WSTe, neutral S vacancy in a sheet, 36-atom cell
functional: r2SCAN meta-GGA
remark: doubtful
EA: 3.3 eV

moganite (SiO2), (001) surface plane, t_film = 13.7 Å
functional: r2SCAN meta-GGA
EA: 4.4 eV
measured: SiO2 (amorphous): electron affinity 0.9 eV (300 K, approximate)

wurtzite InAs, (10-10) surface plane, t_film = 11.2 Å
functional: PBE0+D3(BJ)
calculated E_g^dir: 1.857 eV
measured: InAs (wurtzite, P63mc): band gap 0.44 eV (nanostructure, 300 K, polarized photocurrent spectroscopy)

2H-WTe2 (P63/mmc), sheet, 1 layer
functional: DFT-LDA
valence band maximum below the vacuum level: 5.0 eV

GaAl2 intermetallic (C2/c, monoclinic), (001) surface plane, t_film = 4.6 Å
functional: MACE-MPA-0 (machine-learned potential)
γ_surf: 0.6 J/m^2

PbCdSSe (R3m, rhombohedral), neutral S-on-Pb antisite defect, supercell size: 28 atoms, reference: pure elements
functional: TPSS
remark: doubtful: it includes the strain energy of another functional's geometry
defect formation enthalpy ΔH_f: 2.3 eV

ordered RuGe0.25Si0.75 (R3, rhombohedral), neutral Ru-on-Ge antisite defect, supercell size: 32 atoms, reference: pure elements
functional: revTPSS
remark: doubtful: it includes the strain energy of another functional's geometry
defect formation enthalpy ΔH_f: 2.4 eV

PbSn3Ge4Si4 (P1, triclinic)
functional: DFT (PBEsol)
heat of formation: 0.1 eV atom⁻¹

ScVAs2Cl2 (Pm), sheet, 1 layer
functional: PBE+D2
calculated E_gap: 0.0 eV

BiTeCl (P63mc, hexagonal), two-dimensional structure, 1-layer slab
functional: SevenNet-0+D3(BJ) (machine-learned potential)
heat of formation: -0.6 eV atom⁻¹

titanium germanide (TiGe2) (Immm, orthorhombic)
functional: DFT (PBEsol)
DOS within ~0.2 eV of E_F: 0.548 states/eV per atom
average v_F: 5.627 10⁵ m/s

titanium tantalum silicide (TiTaSi4) (C2, monoclinic), Zr-for-Ti substitution, 1/5 substitution
functional: DFT (PBEsol)
DOS within ~0.4 eV of E_F: 0.419 states/eV per atom

Ni2CuSn (Amm2), Ge substituting for Sn (site 1 of 2), 1 in 8
functional: DFT (PBE)
substitution energy: 0.0 eV

LiSbSn2O6 (R3, rhombohedral), neutral vacant Sn site (site 2 of 2), supercell size: 30 atoms, reference: pure elements
functional: WC
remark: doubtful: it includes the strain energy of another functional's geometry
defect formation enthalpy ΔH_f: 2.6 eV

LuThAl6 (P-6m2), neutral C interstitial, 24-atom cell, from the pure elements
functional: DFT-LDA
remark: doubtful: it includes the strain energy of another functional's geometry
defect formation enthalpy ΔH_f: 1.1 eV

indium copper oxide (InCu3O2) (P2, monoclinic), (100) surface plane, t_film = 4.6 Å
functional: PBE+U
EA: 3.4 eV

MoSeS (P-3m1, trigonal), two-dimensional structure, 1-layer slab
functional: PBE+D3(BJ)
cleavage energy: 0.5 J/m^2

ordered InSb0.75As0.25 (P-43m, cubic)
functional: r2SCANh
calculated E_gap: 0.4 eV

H4PF (P63mc), neutral H vacancy (next to 1 P), 36-atom cell
functional: DFT (PBEsol)
calculated maximum bandgap in the neighbourhood of the Fermi energy: 2.791 eV
calculated energy gap between occupied and unoccupied states: 1.687 eV

palladium platinum telluride (Pd3PtTe4), (10-10) slab, thickness ~7 Å, Se replacing the outermost Te atoms
functional: DFT-LDA
calculated E_gap: 0.0 eV

orthorhombic PtGe, (100) surface plane, t_film = 11.5 Å
functional: DFT (PBEsol)
γ_surf: 1.6 J/m^2

r-BN (R3m), sheet, 1 layer
functional: rVV10
effective mass of electrons: 0.95 m_e

LiAsSe2 (C2/m, monoclinic), (110) surface plane, t_film = 5.4 Å
functional: r2SCAN meta-GGA
valence band maximum below the vacuum level: 5.5 eV

zinc cadmium mercury sulfide (Zn3Cd2HgS6) (P1, triclinic)
functional: DFT (PBE)
cell volume per atom: 23 Å³/atom

delafossite CoPdO2 (R-3m, rhombohedral), (10-10) surface plane, t_film = 4.1 Å
functional: DFT (PBE)
vacuum work function: 5.7 eV
measured: CoPdO2 (R-3m): work function 7.8 eV (single crystal, (0001) face, scanning tunnelling microscopy)

InAlAsSb (Pm)
functional: DFT (PBE)
cell volume per atom: 30 Å³/atom

Al2AsBi (R3m), (11-20) surface, 8.4 Å film
functional: DFT-LDA
γ_surf: 0.6 J/m^2

K2Hg7 intermetallic (P-3m1, trigonal)
functional: optB86b-vdW
DOS within ~0.4 eV of E_F: 0.353 states/eV per atom

CuPt-ordered In0.5Ga0.5As (R3m, rhombohedral), (11-20) surface plane, t_film = 6.3 Å
functional: DFT (PBE)
valence band maximum below the vacuum level: 5.0 eV

thortveitite-type V2Cd2O7, (110) surface plane, t_film = 16.6 Å
functional: DFT (PBE)
calculated E_g^dir: 2.664 eV

HfZr (P-6m2), (11-20) surface, 16.1 Å film
functional: DFT (PBE)
DOS within ~0.2 eV of E_F: 0.917 states/eV per atom

TiCuAl4 intermetallic (Cmmm, orthorhombic), neutral Al-on-Cu antisite defect, cell size N_atoms = 24
functional: DFT (PBE)
DOS within ~0.4 eV of E_F: 0.520 states/eV per atom